formula & symmetry & system & experimental value & theory & result \\
\hline
CdO & Fm-3m & Cr substituting for Cd, 25% Cr & - & GGA-PBEsol & unit-cell edge length a 4.615 Å; average nearest-neighbor distance at the 6-coordinate dopant site 2.308 Å; change in cell volume per atom -4.482 % \\
AgCdVO4 & Pnma & - & a = 9.786, b = 6.994, c = 5.439 Å (diffraction, on the paper's own axes) & GGA-PBE & unit-cell edge length a 10.02 Å; b-axis length 7.064 Å; lattice constant c 5.524 Å \\
ordered Sb$_2$Se$_{0.5}$S$_{0.5}$Te$_2$ & P1 & point defect $\mathrm{I_{Te}}$ (site 1 of 4), site fraction 1/12 & - & r²SCAN & unit-cell edge length a 4.273 Å; b-axis length 7.432 Å; lattice constant c 10.94 Å; average nearest-neighbor distance at the 3-coordinate dopant site 3.324 Å; change in cell volume per atom 2.700 % \\
Cd$_4$SSe$_2$Te & P3m1 & - & - & GGA-PBEsol & unit-cell edge length a 4.332 Å; lattice constant c 14.16 Å \\
AgTaO$_3$ (silver tantalate) & R$\bar{3}$c & Ti substituting for Ta ($\mathrm{Ti_{Ta}}$), substitution level 1/8 & - & GGA-PBEsol & unit-cell edge length a 5.452 Å; lattice constant c 13.79 Å; average nearest-neighbor distance at the 6-coordinate dopant site 1.981 Å; change in cell volume per atom -1.008 % \\
S2 Te2 V1 W1 & #187 & Nb$_{V}$ center, 1 of 4 replaced & - & PBE+D3(BJ) & unit-cell edge length a 3.277 Å; lattice constant c 13.14 Å; average nearest-neighbor distance at the 6-coordinate dopant site 2.747 Å; change in cell volume per atom 1.165 % \\
ZrNb$_3$C$_4$ & R$\bar{3}$m & W substituting for Zr ($\mathrm{W_{Zr}}$), substitution level 1/4 & - & GGA-PBEsol & unit-cell edge length a 3.167 Å; lattice constant c 31.03 Å; average nearest-neighbor distance at the 6-coordinate dopant site 2.218 Å; change in cell volume per atom -1.452 % \\
Zn5S4Se & Imm2 & - & - & r²SCAN & unit-cell edge length a 3.851 Å; b-axis length 19.25 Å; lattice constant c 5.435 Å; density ρ 4.403 g/cc; mean nearest-neighbor separation 2.342 Å; shortest interatomic contact 2.329 Å \\